Simulation summary

trirutile Al2TeO6 | DFT (r2SCAN) | density: 5.32 g/cm³ | energy above competing phases: -128 meV/atom | cohesive energy: 5.32 eV/atom
orthorhombic Bi2MoO6 [Pca2_1, No. 29] | hybrid DFT (HSE06) | least vertical distance from the electrons' band to the next, near its edge, in HSE06, up to 5 eV: 0.03 eV
rhombohedral Co3AlSi4 [R-3m, No. 166] | DFT (r2SCAN) | formation energy: -0.4 eV/atom
AgB3O5 [P212121] | DFT (r2SCAN) | hole self-trapping energy: 1.10 eV | depth of the self-trapped hole's level: 2.55 eV
tetragonal Zr5RuN3 [P4/mmm, No. 123], (111) facet | DFT (r2SCAN) | surface energy: 1.8 J/m2
cubic KCu [Fm-3m, No. 225], spin-paired calculation | DFT (r2SCAN) | formation energy: 0.6 eV/atom
tetragonal Ca2V2O7 [P4_12_12, No. 92] | hybrid DFT (HSE06) | calculated least direct gap: 4.83 eV; vs measured: Ca2V2O7 (P-1): band gap 2.67 eV (powder, UV-visible absorption edge)
cubic Sc6Nb21C26 [Fm-3m, No. 225] | DFT (r2SCAN) | volume: 12 Å³/atom
tetragonal Cs2Rb [P4_2/mnm, No. 136] | DFT (r2SCAN) | calculated band gap: 0.0 eV
LiHgBO3 [P3] | DFT (r2SCAN) | volume: 11 Å³/atom
trigonal Co2Pt5Cu2 [P-3m1, No. 164], (0001) facet, slab: large | DFT (r2SCAN) | adsorption energy of H by r2SCAN: -0.28 eV | adsorption energy of OOH by r2SCAN: 4.40 eV | adsorption energy of H less that of OOH by r2SCAN: -4.68 eV
orthorhombic Ti3SnC [Cmcm, No. 63] | DFT (r2SCAN) | formation energy: -0.7 eV/atom
Zn2P2S6 [C2/m] | r2SCAN+rVV10 | bulk modulus: 36 GPa
BiCu3S3 [P212121] | DFT (r2SCAN) | density: 6.12 g/cm³ | energy above competing phases: 12 meV/atom | cohesive energy: 3.55 eV/atom; vs measured: density 6.19 g/cm³ (wittichenite, synthetic)
monoclinic TaSbO4F2 [C2, No. 5] | DFT (r2SCAN) | net magnetic moment: 0.0 μB/atom
KNbSe2 [P63/mmc] | r2SCAN+rVV10 | net magnetic moment: 0.0 μB/atom
hexagonal TiNb2S6 [P6_3/mcm, No. 193] | r2SCAN+rVV10 | formation energy: -1.2 eV/atom
monoclinic Zn2Be4SeS5 [Cm, No. 8] | r2SCAN+rVV10 | formation energy: -1.1 eV/atom
tetragonal CsAgTe [P4/nmm, No. 129] | HSE06+D3 | net magnetic moment: 0.0 μB/atom
monoclinic Ru22H3 [P2_1/m, No. 11] | DFT (r2SCAN) | net magnetic moment: 0.0 μB/atom
rhombohedral CuTaO3 [R-3c, No. 167], point defect H_i | a hydrogen-like model (on r2SCAN's band mass) (remark: a hydrogen-like estimate) | defect's donor level, below the conduction-band bottom: 0.00 eV | defect's deepest level, from the nearer band edge: 0.00 eV
rutile NbO2, (100) facet | DFT (r2SCAN) | adsorption energy of F by r2SCAN: -1.98 eV
trigonal CaSn2Te3 [P-3m1, No. 164] | DFT (r2SCAN) | net magnetic moment: 0.0 μB/atom
triclinic In2Mo5O10 [P-1, No. 2] | DFT (r2SCAN) | shear modulus: 32 GPa | Young's modulus: 84 GPa
monoclinic Ag2HgGeTeS3 [Cm, No. 8] | r2SCAN+rVV10 | density: 6.06 g/cm³ | energy above competing phases: 41 meV/atom | cohesive energy: 3.08 eV/atom
hexagonal W3Pt3C2 [P-6m2, No. 187], spin-paired calculation | DFT (r2SCAN) | formation energy: -0.2 eV/atom
monoclinic Zr8N7 [C2/m, No. 12], dilute Cu impurity | DFT (r2SCAN) | heat of solution of Cu: 2.02 eV | heat of solution of Cu at saturation: 2.43 eV | change of volume by one atom of Cu: 10.6 Å³ | excess of the heat at saturation over that from the element: 0.41 eV
rhombohedral NiSnP2S6 [R3, No. 146] | hybrid DFT (HSE06) | calculated least direct gap: 1.64 eV
tetragonal Nd4TeSe5 [I-4, No. 82] | r2SCAN+rVV10 (remark: 4f levels left out) | calculated band gap: 1.3 eV
hexagonal ScHfMo3C5 [P6_3mc, No. 186] | DFT (r2SCAN) | density: 8.67 g/cm³ | energy above competing phases: 42 meV/atom | cohesive energy: 6.96 eV/atom | states at Fermi level: 0.57 per eV per atom
trigonal GaTe3 [P-3m1, No. 164], (01-13) facet | r2SCAN+D4 (remark: perhaps lowered by a distortion) | surface energy: 0.2 J/m2
orthorhombic YPd5Ag2Hg2 [Cmmm, No. 65], (010) facet | DFT (r2SCAN) | surface energy: 0.7 J/m2